DFT results

1. TiNb$_2$Al$_9$ in Fmmm, pressurized to 2.5 GPa: r2SCAN+SOC volume 15.4 Å³/atom
2. Mg$_3$Cu$_3$S$_4$Te$_2$ in P3m1, pressurized to 4 GPa: PBEsol+DMFT computed band gap 0.00 eV
3. BaInGeH in P3m1, with the lattice vectors of SrInGeH: LDA computed band gap 0.63 eV
4. RhAsTe in P213: MS-B86bl formation energy -0.57 eV/atom
5. MgHg6Te7 in R3m, -0.8% uniaxial strain along [0001]: r2SCAN mean transverse strain 0.230 %
6. D03 trimanganese silicide: PBEsol+DMFT largest lasting moment of a d shell in the paramagnet 2.235 μB, largest instantaneous moment of a d shell 2.706 μB
7. ZrSn$_2$N$_4$ in R3m: PBEsol volume 13.4 Å³/atom
8. cobalt distannide in I4/mcm, +2.4% [100] uniaxial strain: TM density of states within about 0.2 eV of the Fermi level 0.448 states/eV per atom, energy relative to the unstrained cell 5.981 meV/atom, uniaxial stress, positive in tension 4.879 GPa
9. RbNa2AgO2 in Pnnm: r2SCAN computed smallest direct gap 2.289 eV
10. AuSb in P2$_1$/m: PBEsol electron-phonon coupling constant λ 0.779, electrons' mean free path at 300 K 6.725 nm
11. S in Cmme, at 1.5 GPa: HSE06+D3 volume 22.8 Å³/atom; vs experimental value: S (Fddd) at ambient pressure: volume 25.52 Å³/atom (diffraction)
12. Sn2GeSi in P-4m2, -1.5% biaxial strain in the (001) plane, other dimensions held: revM06 computed smallest direct gap 2.080 eV
13. Sc$_3$Hf$_2$AlRh$_6$ in Immm, under biaxial strain of -3.6% in the (010) plane: PBEsol lowest optical phonon at the zone centre (negative if imaginary) 91.83 cm⁻¹
14. Zr2N2Te in P63/mmc, +2% biaxial strain in the (0001) plane: r2SCAN density of states within about 0.2 eV of the Fermi level 0.067 states/eV per atom, energy relative to the unstrained cell 11.13 meV/atom, mean in-plane stress, positive in tension 5.123 GPa
15. ScGa$_2$Al$_3$ in P$\bar{4}$m2: r2SCAN density 4.078 g/cm³, mean distance to the nearest neighbour 2.615 Å, lattice constant a 4.066 Å, lattice constant c 6.537 Å, mean distance from the Sc site to its 12 nearest neighbours 2.862 Å
16. chalcopyrite CuBSe$_2$: HSE06 computed band gap 2.40 eV
17. ordered FrAu$_3$Se$_{1.5}$S$_{0.5}$ in Cm: r2SCAN hole mass (harmonic mean over directions) 0.668 m_e, shear modulus (Hill average) 4.96 GPa, Young's modulus (Hill average) 13.07 GPa, highest zone-centre vibration of the computed cell 323.7 cm⁻¹, energy of mixing from FrAu3Se2 and FrAu3S2 in the P-3m1 structure 1.176 meV/atom, Poisson's ratio (Hill average) 0.319
18. vanadium(V) oxide in P$\bar{1}$, +2% [100] uniaxial strain: rVV10 lattice constant b 6.600 Å, lattice constant c 6.708 Å, density 3.227 g/cm³, mean distance to the nearest neighbour 1.685 Å, longest distance from O to its first shell of neighbours 2.021 Å, mean transverse strain -0.270 %; vs experimental value: unstrained V2O5 (orthorhombic, Pmmn): density 3.35 g/cm³
19. cadmium orthosilicate in I$\bar{4}$2m: PBEsol lowest optical phonon at the zone centre (negative if imaginary) 89.20 cm⁻¹, mean electronic relative permittivity 3.439, long-wavelength refractive index (mean over directions) 1.854, birefringence (extraordinary less ordinary index) -0.042; vs experimental value: Cd2SiO4 (Fddd): size of the birefringence 0.014 (at 589 nm)
20. ordered Mg$_{0.5}$Cd$_{0.25}$Zn$_{0.25}$Te in Cm: DD-RSH-CAM computed smallest direct gap 2.745 eV
21. LiK2AlCl6 in Fm-3m: SevenNet-0 (machine-learned potential) formation energy -1.85 eV/atom
22. Ba$_3$SrTa$_2$Se$_9$ in P$\bar{3}$m1: MACE-MPA-0 (machine-learned potential) shear modulus (Hill average) 15.18 GPa, Young's modulus (Hill average) 39.43 GPa, elastic constant C11 58.51 GPa, elastic constant C12 27.12 GPa, elastic constant C13 20.18 GPa, elastic constant C33 46.09 GPa
23. Nb$_2$OSe$_3$ in P3m1: rVV10 density of states within about 0.2 eV of the Fermi level 1.007 states/eV per atom
24. RhPt$_2$Zn$_4$ in I4/mmm: PET-OMat-S (machine-learned potential) (remark: doubtful: it relaxed to a cell whose proportions differ from the given one's by over 8%) bulk modulus 139 GPa
25. Ga$_4$Al$_3$N$_5$As$_2$ in Cm: r2SCAN density 5.052 g/cm³, mean distance to the nearest neighbour 1.986 Å, lattice constant a 25.15 Å, lattice constant b 3.348 Å, lattice constant c 4.600 Å, β of the conventional cell 100.3 °
26. ScCo$_2$ZnGe$_2$ in P$\bar{3}$m1: r2SCAN density of states within about 0.2 eV of the Fermi level 0.558 states/eV per atom, Drude plasma energy (mean over directions) 4.176 eV, Drude plasma energy (in the basal plane) 4.582 eV, Drude plasma energy (along c) 3.216 eV, resistivity times mean free path, ρλ (mean over directions) 12.68 10⁻¹⁶ Ω m², resistivity times mean free path, ρλ (in the basal plane) 10.84 10⁻¹⁶ Ω m²
27. BeZnGe$_2$Sb$_4$ in I$\bar{4}$: HSE06 volume 26.9 Å³/atom
28. lead(II) oxide in P6$_3$/mmc, with the lattice vectors of BaO: HSE06 computed band gap 0.39 eV; vs experimental value: unstrained PbO (α-PbO litharge, tetragonal, P4/nmm): band gap 1.92 eV
29. Mg$_3$Cu$_4$Al in P4/mmm: r2SCAN phonon-limited resistivity at 300 K 5.8 μΩ cm
30. Br6K2Th in P-31m, [11-20] axis strained uniaxially by -1%: HSEsol computed smallest direct gap 5.591 eV
31. Nb$_7$Au in P4/mmm: rev-vdW-DF2 volume 17.9 Å³/atom
32. MnPd$_2$PtO$_6$ in Cmmm, under biaxial strain of +0.75% in the (001) plane: r2SCAN density of states within about 0.2 eV of the Fermi level 0.368 states/eV per atom, spin polarisation near the Fermi level -18.73 %, largest spin moment on one atom 4.095 μB, energy relative to the unstrained cell 0.735 meV/atom, mean in-plane stress, positive in tension 1.597 GPa